[r2SCAN+U] AgNi2AsO6 (R3): mean atomic volume = 10 Å³/atom
[r2SCAN] Ca₂Zn₂Al (Immm): mean atomic volume = 23 Å³/atom
[r2SCAN+rVV10] KAmSe₄ (P4/nbm): mean atomic volume = 27 Å³/atom
[r2SCAN+U] Na₂Mn₃O₇ (P1̄): mean atomic volume = 11 Å³/atom; vs measured: volume = 11.43 Å³/atom (diffraction)
[r2SCAN] Sc₅IrAu₄ (P4/mmm): mean atomic volume = 19 Å³/atom
[r2SCAN] BaPr₂In₂O₇ (P4₂/mnm): mean atomic volume = 15 Å³/atom
[r2SCAN] AgGa₈Al₂ (P4/mmm): mean atomic volume = 18 Å³/atom
[r2SCAN] Y₄RuSn (C2/c): mean atomic volume = 28 Å³/atom
[r2SCAN+rVV10] C₁₄H₈N₂ (P2₁/c): mean atomic volume = 10 Å³/atom; vs measured: volume = 9.84 Å³/atom (150 K, diffraction)
[r2SCAN] monoclinic caesium hydrogen sulphate: mean atomic volume = 16 Å³/atom; vs measured: volume = 16.35 Å³/atom (diffraction)
[r2SCAN] MgNi15Sn4 (P4/mmm): mean atomic volume = 12 Å³/atom
[r2SCAN] Ba₃Al₂SnSi (Imm2): mean atomic volume = 34 Å³/atom